First-principles data

KH2AsO2 (space group Imm2) by HSE06 → formation energy -0.85 eV/atom
Fe3VO6 (space group R32) by r²SCAN+U → formation energy -1.87 eV/atom
Al2BaTe4 (space group P4/nbm) by r²SCANh → formation energy -1.13 eV/atom
Pt4KAs2 (space group Amm2) by r2SCAN → formation energy -0.39 eV/atom
MnMgBaN2 (space group P4/nmm) by r2SCAN → formation energy -0.71 eV/atom
Mn2SiTe4 (space group P-4m2) by r²SCAN+rVV10 → formation energy -0.30 eV/atom
Pd5Ca (space group P6/mmm) by PBE → formation energy -0.37 eV/atom
Os2Re3V3B4 (space group Pm) by r2SCAN → formation energy -0.46 eV/atom
LuPO4 (space group Cmcm) by PBE → formation energy -2.89 eV/atom [observed: LuPO4 (I41/amd): formation enthalpy = -1956 kJ/mol (powder, 298.15 K, oxide-melt solution calorimetry)]
NbNa3O4 (space group P-43m) by r2SCAN → formation energy -2.36 eV/atom
tetragonal CoBiO3 by r²SCAN+U → formation energy -1.27 eV/atom
CoO (space group P4/nmm) by r²SCAN+U+rVV10 → formation energy -0.91 eV/atom [observed: CoO (Fm-3m): formation enthalpy = -237.9 kJ/mol]
Fe2CaO4 (space group C2221) by r²SCAN+U → formation energy -2.08 eV/atom [observed: Fe2CaO4 (Pnma): formation enthalpy = -363.47 kcal/mol (single crystal, 298 K)]
Li17PO7 (space group I4mm) by r2SCAN → formation energy -1.62 eV/atom
AgCsCl3 (space group I4/mcm) by r²SCAN+rVV10 → formation energy -1.41 eV/atom
Zr3Ni4Sb2As2 (space group I-42m) by r2SCAN → formation energy -0.75 eV/atom
W3Zn2Cs2O12 (space group R3) by r2SCAN → formation energy -2.18 eV/atom
NbGaO4 (space group Pnc2) by r2SCAN → formation energy -2.54 eV/atom
BiLiRb2Br6 (space group Fm-3m) by r²SCAN+rVV10 → formation energy -1.49 eV/atom
TaRuK2O6 (space group Fm-3m) by HSE06 → formation energy -1.95 eV/atom
AgVO3 (space group C2) by PBE → formation energy -1.67 eV/atom
Re4YB4 (space group P42/nmc) by r2SCAN → formation energy -0.22 eV/atom
MnSbF7 (space group Cmcm) by r²SCAN+U → formation energy -2.60 eV/atom
CoYLiH5 (space group P4/nmm) by r2SCAN → formation energy -0.46 eV/atom
Co2Fe2ScB4 (space group P42mc) by PBE → formation energy -0.49 eV/atom
monoclinic MnSb2S4 (space group C2/m) by r2SCAN → formation energy -0.53 eV/atom
Cr3MoS6 (space group R-3) by r2SCAN → formation energy -0.95 eV/atom
V2Ti2LiO6 (space group C2/m) by r2SCAN → formation energy -2.81 eV/atom
CrMn3RbO8 (space group P-3m1) by r²SCAN+rVV10 → formation energy -2.16 eV/atom
LaZnSb2 (space group P4/nmm) by r2SCAN → formation energy -0.76 eV/atom
BiRhDy (space group Pnma) by r2SCAN → formation energy -0.81 eV/atom
Rb2Pt (space group P63/mmc) by r²SCAN+rVV10 → formation energy 0.03 eV/atom